Computed values

When the (10-10) surface of Hf6VAs2 in P-62m (12.7 Å film) is calculated with r²SCAN+SOC (remark: doubtful: it includes the strain energy of another functional's geometry), the surface energy γ is 1.53 J/m^2.

We ran HSE06 on a neutral missing Fe atom (VFe) in CaFeSbO5 in C2/c (32-atom cell) (remark: doubtful) and found that its calculated maximum gap around the Fermi energy is 1.276 eV.

We ran HSE06 on the (110) surface of Ti3InAl2 in P4/mmm (6.1 Å film) (remark: doubtful: it includes the strain energy of another functional's geometry) and found that its surface energy γ is 1.75 J/m^2.

When Y-site Zr (ZrY) (site 2 of 2) in Y3SnTe2 in C2/m (1 in 15) is calculated with LDA (remark: doubtful: it includes the strain energy of another functional's geometry), the substitution energy is 1.46 eV.

We ran r²SCAN on Hf2NbIr9 in P-3m1 and found that its cell volume per atom is 15.1 Å3/atom.

When the (101) surface of Sc3Ru2Au in P4/mmm (12.3 Å film) is calculated with MACE-MPA-0 (machine-learned potential), the surface energy γ is 1.89 J/m^2.

We ran r²SCAN on Mo substituting for Ge (site 2 of 2) in 4H-Ge in P63/mmc (1 in 32) and found that its net spin magnetisation per cell is 2 μ_B and its max. atomic spin moment ms is 1.538 μ_B.

We ran HSE06 on the (11-20) surface of Pt3Ni in R-3m (6.8 Å film) (remark: doubtful: it includes the strain energy of another functional's geometry) and found that its surface energy γ is 2.10 J/m^2.

When Mn-site Cr (CrMn) in Ti2MnFePt2Ga2 in P-4m2 (1 in 4) is calculated with PBEsol, the substitution energy is 0.42 eV.

When Y2AuAg3 in P4mm is calculated with r²SCAN+SOC, the DOS within ~0.2 eV of EF is 0.367 states/eV per atom.

When AgCuF6 in R-3 is calculated with PBEsol+U (remark: doubtful: the run may have ended in a false, metastable or unconverged electronic or spin state), the max. atomic spin moment ms is 0.018 μ_B.

We ran PET-MAD-S 1.6 (machine-learned potential) on BiInSe3 in Pnma and found that its formation energy per atom is -0.56 eV/atom.

When the (100) surface of Ti4Nb4Ir in I4/mmm (9.6 Å film) is calculated with r²SCAN+SOC, the workfunction is 3.49 eV.

We ran r²SCAN+D3(BJ) on Sn-site Zr (ZrSn) in Hf2SnSSe5 in P3m1 (1 in 4) and found that its substitution energy is -2.80 eV.

When Sn-site Pb (PbSn) in a sheet of Sn2HfF8 (1 in 8) is calculated with HSE06 (remark: doubtful), the ionization potential is 7.07 eV.

We ran HSE06 on CdHg3SSe3 in Amm2 (remark: doubtful: the gap is so narrow that the bands may be inverted) and found that its electron band mass is 0.03 m0.

We ran HSE06 on Hf substituting for Nb (site 5 of 7) in Nb13Pd3 in Amm2 (1 in 26) and found that its substitution energy is 0.10 eV.

We ran N12 on a neutral missing Zr atom (VZr) in Hf2Zr2Al3 in Cmmm (28-atom cell) and found that its DOS within ~0.4 eV of EF is 0.728 states/eV per atom.

When a neutral missing Au atom (VAu) in ZrAuCu4 in F-43m (24-atom cell) is calculated with HSE06, the DOS within ~0.4 eV of EF is 0.372 states/eV per atom.

When the (100) surface of ordered Cd0.2Zn0.8S in Imm2 (5.8 Å film) is calculated with HSEsol (remark: doubtful: it includes the strain energy of another functional's geometry), the surface energy γ is 0.54 J/m^2.

We ran r²SCAN+rVV10 on zinc monoselenide (ZnSe) in P4/nmm and found that its cell volume per atom is 22.3 Å3/atom. Experiment gives ZnSe (F-43m) a volume of 22.76 Å³/atom (diffraction).

We ran SevenNet-l3i5+D3(BJ) (machine-learned potential) on a neutral missing La atom (VLa) in LaYSc2O6 in Pmn21 (40-atom cell, from the pure elements) and found that its defect formation energy is 12.32 eV.

When the (101) surface of RbCo2Se2 in I4/mmm (11.0 Å film) is calculated with r²SCAN, the DOS within ~0.2 eV of EF is 0.452 states/eV per atom, the spin polarisation in the vicinity of the Fermi level is 15.11 % and the max. atomic spin moment ms is 1.913 μ_B.

We ran PBEsol on Pb substituting for In (6-fold site) in In3Bi3S8 in R-3m (1 in 6) and found that its DOS within ~0.4 eV of EF is 0.204 states/eV per atom.